DFT results

rhombohedral Y₂In₂AlN₅ [R-3m] by r²SCAN (remark: without LO-TO splitting) => maximum zone-center phonon frequency (no LO-TO splitting) 643 cm⁻¹
CaAuAs [P-6m2], +1.5% uniaxial strain along [1-100] by HSE (remark: without LO-TO splitting) => maximum zone-center phonon frequency (no LO-TO splitting) 178 cm⁻¹
NiCuIn4 [P4/mmm] by PET-OMat-S (machine-learned potential) (remark: without LO-TO splitting) => maximum zone-center phonon frequency (no LO-TO splitting) 175 cm⁻¹
monoclinic Sn₂PbSi [C2] by HSE (remark: without LO-TO splitting) => maximum zone-center phonon frequency (no LO-TO splitting) 408 cm⁻¹
rhombohedral In₂Ga₅P₆Sb [R3m], at the lattice parameters of In₂Ga₅As₆Sb by PET-OMAD-S (machine-learned potential) (remark: without LO-TO splitting) => maximum zone-center phonon frequency (no LO-TO splitting) 326 cm⁻¹
tetragonal BaAl₃Si [I4mm] by GGA-PBEsol (remark: without LO-TO splitting) => maximum zone-center phonon frequency (no LO-TO splitting) 339 cm⁻¹
hexagonal RbCdCl₃ [P6₃/mmc], +1.5% (10-10) biaxial strain, out-of-plane dimension fixed by HSE (remark: without LO-TO splitting) => maximum zone-center phonon frequency (no LO-TO splitting) 247 cm⁻¹
cubic perovskite KZnF₃ by GGA-PBEsol (remark: without LO-TO splitting) => maximum zone-center phonon frequency (no LO-TO splitting) 421 cm⁻¹ [observed: highest zone-centre phonon 408.1 cm⁻¹ (single crystal, infrared reflectivity at room temperature)]
orthorhombic Hf₃Mo [Immm] by GGA-PBEsol (remark: without LO-TO splitting) => maximum zone-center phonon frequency (no LO-TO splitting) 193 cm⁻¹
trigonal CaVZnF₆ [P312], +2.4% (0001) biaxial strain by GGA-PBEsol (remark: without LO-TO splitting) => maximum zone-center phonon frequency (no LO-TO splitting) 432 cm⁻¹
cubic K₂TiRuF₆ [Fm-3m] by GGA-PBEsol (remark: doubtful; without LO-TO splitting) => maximum zone-center phonon frequency (no LO-TO splitting) 498 cm⁻¹
MoC [Cmcm], at 8 GPa by GGA-PBEsol (remark: without LO-TO splitting) => maximum zone-center phonon frequency (no LO-TO splitting) 580 cm⁻¹
mazorite (Ba₃P₂O₈), +6.75% shear deformation between [1-100] and [11-20] by GGA-PBEsol (remark: without LO-TO splitting) => maximum zone-center phonon frequency (no LO-TO splitting) 1023 cm⁻¹ [observed: unstrained Ba3P2O8 (R-3m): highest zone-centre phonon 1043 cm⁻¹ (powder, Raman)]
trigonal PbCdSSe [P3m1] by GGA-PBEsol (remark: without LO-TO splitting) => maximum zone-center phonon frequency (no LO-TO splitting) 293 cm⁻¹
trigonal ordered PtSe₁.₅Te₀.₅ [P3m1], uniaxial [1-100] strain of +2% by rVV10 (remark: without LO-TO splitting) => maximum zone-center phonon frequency (no LO-TO splitting) 198 cm⁻¹
Y2CuGe [Amm2] by PET-OMAD-S (machine-learned potential) (remark: without LO-TO splitting) => maximum zone-center phonon frequency (no LO-TO splitting) 204 cm⁻¹
tetragonal La₂RuSe [P4/mmm] by MACE-MPA-0 (machine-learned potential) (remark: without LO-TO splitting) => maximum zone-center phonon frequency (no LO-TO splitting) 171 cm⁻¹
rocksalt ZrC, uniaxial [111] strain of -2% by SG4 (remark: without LO-TO splitting) => maximum zone-center phonon frequency (no LO-TO splitting) 462 cm⁻¹ [observed: unstrained ZrC (Fm-3m): zone-centre TO phonon 13 THz (zone-centre optical mode, TO and LO not distinguished)]
Si [Ia-3], +1% biaxial strain in the (110) plane by PET-OMat-S (machine-learned potential) (remark: without LO-TO splitting) => maximum zone-center phonon frequency (no LO-TO splitting) 443 cm⁻¹ [observed: unstrained Si (Fd-3m): highest zone-centre phonon 523 cm⁻¹ (298 K, Raman scattering)]
NaLiRaSnSe4 [I-4], +3.6% uniaxial strain along [001], other dimensions held by r²SCAN (remark: without LO-TO splitting) => maximum zone-center phonon frequency (no LO-TO splitting) 303 cm⁻¹
hexagonal Hf₂OSe [P6₃/mmc] by GGA-PBEsol (remark: without LO-TO splitting) => maximum zone-center phonon frequency (no LO-TO splitting) 368 cm⁻¹
Pd2In3 [P-3m1], -2.4% uniaxial strain along [0001] by GGA-PBEsol (remark: doubtful: the k-mesh, or the interpolation on it, may be too coarse; without LO-TO splitting) => maximum zone-center phonon frequency (no LO-TO splitting) 203 cm⁻¹
AlCl2I [C2/m] by r²SCAN+D3(BJ) (remark: without LO-TO splitting) => maximum zone-center phonon frequency (no LO-TO splitting) 551 cm⁻¹
monoclinic GaScGe₂O₇ [C2] by r²SCAN (remark: without LO-TO splitting) => maximum zone-center phonon frequency (no LO-TO splitting) 970 cm⁻¹